Computed values

Within LDA, K3VO4 (I-42m) is found to have a V/N of 19 Å³/atom. Measurements on it find a volume of 17.82 Å³/atom (diffraction).
Si2CO6 (C222) was studied in PBE+D3(BJ), where its computed smallest direct gap equals 6.082 eV.
Within PBE+SOC, B2 NiAl (Pm-3m) is found to have a V/N of 12 Å³/atom. In experiments on NiAl (Pm-3m), the volume is 11.96 Å³/atom (diffraction).
MgZnSiO4 (C2/m) (under uniaxial strain of -3% in the [010] direction, other dimensions fixed) was studied in r2SCAN, where its effective mass of electrons equals 0.39 m0.
B4SbP3 (P-43m) ((110) biaxial strain, ε = +3%) was studied in GLLB-SC, where its computed smallest direct gap equals 1.036 eV.
Sc2AlN3 (I4/mmm) was studied in PBEsol (remark: without LO-TO splitting), where its highest Γ-point phonon frequency equals 710 cm-1.
HfVSiGe (Pmm2) (+3.6% biaxial strain in the (001) plane) was studied in WC, where its D(E) averaged from about 0.2 eV below to about 0.2 eV above EF equals 0.500 states/eV per atom.
W2SSe3 (P-6m2) was studied in LAK (remark: doubtful: it includes the strain energy of another functional's geometry), where its formation energy equals -0.6 eV atom⁻¹.
Within PBE, CrNiAs (P-62m) is found to have a largest local magnetic moment (spin contribution) of 2.800 μ_B. As measured, it has an ordered moment of 1.25 μB (powder, for Cr, neutron diffraction).
LuYAl2O6 (R32) was studied in PBEsol, where its a equals 5.244 Å, its c lattice constant equals 12.55 Å, its D_calc equals 6.897 g/cm3, its mean nearest-neighbour (NN) spacing equals 1.950 Å, its shortest Al–X distance (X in the first shell) equals 1.883 Å and its longest Al–neighbour distance in the first coordination sphere equals 1.890 Å.
hexagonal WO3 (P6/mmm) was studied in GLLB-SC, where its effective mass of electrons equals 0.40 m0. In experiments on WO3 (P21/c), the electron mass is 0.9 m_e (298 K, approximate value).
MoSiC2 (Ima2) was studied in PBE, where its K0 equals 211 GPa.
TlTaO3 (Pbcm) was studied in PBEsol (remark: without LO-TO splitting), where its highest Γ-point phonon frequency equals 929 cm-1.
Within SCAN, zinc-blende BeSe (F-43m) (remark: without LO-TO splitting) is found to have a highest Γ-point phonon frequency of 503 cm-1. Experimentally, BeSe (F-43m) has a highest zone-centre phonon of 501 cm⁻¹ (film, Raman scattering).
Within PBE, LaLiO2 (P3m1) is found to have a formation energy of -2.7 eV atom⁻¹.
NaSrCo2F7 (Imma) was studied in PBE+U, where its total magnetic moment per atom equals 0.0 Bohr magnetons per atom.
Within PBE+D3(BJ), Ga2SeS (P63mc) (+1.5% biaxial strain in the (0001) plane, other dimensions held) is found to have a mean nearest-neighbour (NN) spacing of 2.423 Å, a shortest Se–X distance (X in the first shell) of 2.465 Å and a longest Se–neighbour distance in the first coordination sphere of 2.465 Å.
Within PET-OMat-S (machine-learned potential), YP (Fm-3m) is found to have a G_VRH of 56.14 GPa, a Young's modulus (Voigt–Reuss–Hill average) of 137.2 GPa, an elastic constant C11 of 192.7 GPa, an elastic constant C12 of 27.19 GPa and an elastic constant C44 of 43.10 GPa.
Mg3Al2N4 (C2/c) ((100) biaxial strain, ε = +1%) was studied in PBE, where its a equals 9.883 Å, its b equals 7.334 Å, its c lattice constant equals 5.537 Å, its D_calc equals 3.028 g/cm3, its mean nearest-neighbour (NN) spacing equals 1.997 Å and its shortest Al–X distance (X in the first shell) equals 1.882 Å. When unstrained Mg3Al2N4 (hexagonal) is measured, the density is 3.05 g/cm³.
Within PET-OMat-S (machine-learned potential), LaMn2Ge2 (I4/mmm) (shear strain of +1.12% between the [001] and [100] directions) is found to have an energy difference ΔE with respect to the unstrained lattice of 0.548 meV/atom and a shearing stress of 0.837 GPa.
Pt2Ni2GeSi3 (Pm) was studied in LDA, where its D(E) averaged from about 0.2 eV below to about 0.2 eV above EF equals 0.340 states/eV per atom.
LiYPCl (R3m) was studied in PET-MAD-S 1.6+D3(BJ) (machine-learned potential), where its V/N equals 22 Å³/atom.
Within PBE, Ge2SiN4 (I-42d) (-3% uniaxial strain along [100]) is found to have a c lattice constant of 6.727 Å, a D_calc of 5.015 g/cm3, a mean nearest-neighbour (NN) spacing of 1.780 Å, a shortest Ge–X distance (X in the first shell) of 1.857 Å, a longest Ge–neighbour distance in the first coordination sphere of 1.862 Å and a mean strain normal to the load axis of 1.038 %.
NaAsNBr (R3m) (fixed NaAsNCl cell) was studied in PBEsol, where its directionally averaged hole effective mass (harmonic mean) equals 0.598 m0.